DFT results

According to r2SCAN meta-GGA, NaCuO2 in Cmcm, #63 has a V/N of 12.8 Å³/atom. In experiments on NaCuO2 (C2/m), the volume is 11.45 Å³/atom (diffraction).
According to PET-OMAD-S (machine-learned potential), TaSiC2 in P63mc, #186 has an incompressibility of 203 GPa.
At the DFT (PBEsol) level, GaAl2B2N5 in Cm (+2% uniaxial strain along [001]) shows a computed electronic band gap of 2.76 eV.
At the PBE+U level, BaMnGe2O7 in Cmcm, #63 shows a largest local magnetic moment (spin contribution) of 2.750 μB.
At the DFT (PBE) level, Si2GeO6 in C2 shows a unit cell dimension a of 8.803 Å, a unit-cell edge length b of 4.998 Å, a c of 5.572 Å, a ρ of 3.045 g/cm3, a nearest-neighbor distance averaged over all atoms of 1.645 Å and a conventional unit-cell parameter β of 90.65 °.
At the DFT (PBE) level, CdMnTe2 in I-42d, #122 (remark: not the ground state) shows an incompressibility of 37 GPa. When Cd0.5Mn0.5Te (alloy, zincblende, F-43m) is measured, the bulk modulus is 40 GPa (ultrasonic).
According to DFT (PBE), Pb2ZrTiO6 in P4/mmm, #123 (input structure in space group P4/mmm) has a stiffness matrix element C13 of 101.1 GPa, a stiffness matrix element C33 of 280.9 GPa, a stiffness matrix element C44 of 77.01 GPa, a Voigt-Reuss-Hill Poisson ratio ν_VRH of 0.282, a polycrystalline P-wave velocity of 5.876 km s⁻¹ and a shear sound speed (polycrystalline) of 3.236 km s⁻¹.
At the rev-vdW-DF2 level, a 2D slab of SnGeSe2 shows an electron effective mass of 0.21 m_e.
At the HSE06@PBE level, Ba2ZnTeO6 in Fm-3m, #225 shows a computed electronic band gap of 2.37 eV. Experimentally, Ba2ZnTeO6 (12-layer polytype, R-3m) has a band gap of 3.52 eV (powder, UV-visible absorption).
According to rigid-ion Morse (force field), Mg2Zn3O5 in R-3m, #166 ([11-20] axis strained uniaxially by +1%) has a V/N of 9.3 Å³/atom.
According to rev-vdW-DF2, SnWS2Te2 in P3m1, #156 has a V/N of 23.6 Å³/atom.
According to DFT (PBE), Ruddlesden–Popper Sr3Ti2O7 (biaxial ε_∥ = +2%, (001) plane) has a strain along the (001) plane normal of -1.312 %.
At the DFT (PBE) level, hexagonal diamond Si in P63/mmc, #194 shows a lowest q = 0 optical phonon frequency ν_opt (minus sign if imaginary) of 102.4 cm-1.
According to PET-OMat-S (machine-learned potential), Co2Ni2SnSi7 in Fmm2, #42 has a V/N of 13.9 Å³/atom.
According to DFT-LDA, CsAgF2 in P4/mmm, #123 has an E_f of -1.70 eV per atom.
According to DFT (PBEsol), VSnS4 in Cmmm, #65 has a magnetic moment of 0.17 Bohr magnetons per atom.
At the DFT (PBE) level, PbRuO3 in Pm-3m shows a magnetic moment of 0.30 Bohr magnetons per atom.
According to optB88-vdW, Pb2TiSnO6 in P4/mmm (on the lattice of Ba2TiSnO6) (remark: doubtful) has an electron effective mass of 0.44 m_e.
At the DFT (PBE) level, TaAs2 in C2/m, #12 shows an E_f of -0.47 eV per atom.
According to HSE06 hybrid DFT, cubic LaAlO3 in Pm-3m (-4.5% uniaxial strain along [111]) has a computed E_g (direct) of 4.745 eV. In the lab, unstrained LaAlO3 (R-3c) shows a band gap of 5.6 eV (single crystal, optical measurement).
At the DFT-LDA level, Ba2ScSbS6 in Fm-3m, #225 shows a computed electronic band gap of 0.00 eV.
According to HSE06@PBE, alpha-Ga2O3 (biaxial ε_∥ = +1.5%, (0001) plane) has a computed E_g (direct) of 4.222 eV. When unstrained Ga2O3 (α (corundum), R-3c) is measured, the smallest direct gap is 5.3 eV.
According to PET-MAD-S 1.6 (machine-learned potential), MgZn4S3Se2 in R3m (-1.2% uniaxial strain along [1-100]) has a V/N of 21.3 Å³/atom.
According to DFT-LDA, Sb2S3 in R-3m, #166 (biaxial ε_∥ = +0.75%, (0001) plane) (remark: without LO-TO splitting) has a highest Γ-point phonon frequency of 288 cm-1.